Simulation summary

CdSnO₃ (space group C2/m), +1% (010) biaxial strain by HSE06@PBE → theoretical minimum direct band gap 1.997 eV [lab value: unstrained CdSnO3 (Pnma): band gap 3.0 eV (powder)]
ordered SnS₁.₂₅Se₀.₇₅ (space group Cm), +0.8% axial strain in the [100] direction by HSE06@PBE → theoretical minimum direct band gap 1.187 eV [lab value: unstrained SnS1.25Se0.75 (alloy, P-3m1): optical gap 1.71 eV (300 K, piezoreflectance)]
MgSn₅O₆, freestanding sheet by PBE+D3(BJ)+U → theoretical minimum direct band gap 2.831 eV
ordered Mg₀.₅Zn₀.₅O (space group P3m1) by revPBE → theoretical minimum direct band gap 1.900 eV [lab value: Mg0.5Zn0.5O (alloy, P63mc): band gap 4.5 eV (film)]
cubic perovskite CsTlCl₃ (space group Fm3̄m), -3% axial strain in the [111] direction by LDA → theoretical minimum direct band gap 1.100 eV
YSc₄GaN₆ (space group Cm), same cell size and shape as YSc₄InN₆ by AM05 → theoretical minimum direct band gap 0.507 eV
TlInS₂-II by GW (G0W0@PBE) → theoretical minimum direct band gap 1.677 eV [lab value: TlInS2 (monoclinic layered, C2/c): smallest direct gap 2.28 eV (300 K, optical measurements)]
cubic BaZrO3 (space group Pm-3m), started as Amm2 by WC → theoretical minimum direct band gap 3.292 eV [lab value: smallest direct gap 4.89 eV (cubic perovskite, UV-visible transmittance)]
GaAl₃P₂As₂ (space group Pm), +2.4% strain along the [001] axis, no transverse cell relaxation by GW (G0W0@PBE) → theoretical minimum direct band gap 1.952 eV
cubic SrTiO3 (space group Pm-3m) by r2SCAN → theoretical minimum direct band gap 2.621 eV [lab value: smallest direct gap 3.85 eV (spectroscopic ellipsometry at room temperature)]
ordered Hf₀.₂₅Zr₀.₇₅Se₂ (space group C2/m) by r2SCAN → theoretical minimum direct band gap 0.588 eV
YSc₂GaN₄ (space group P4mm) by PBEsol → theoretical minimum direct band gap 0.438 eV
KMnI3 (space group P63/mmc) by PW91+U → theoretical minimum direct band gap 2.854 eV
HfGeO₄ (space group I4̄m2), same cell size and shape as HfSiO₄ by GW (G0W0@PBE) → theoretical minimum direct band gap 6.705 eV
Y₃AlO₆ (space group Cm), -2.4% (001) biaxial strain by r2SCAN → theoretical minimum direct band gap 4.725 eV
cubic Rb₂AgSbCl₆ by HSEsol → theoretical minimum direct band gap 3.205 eV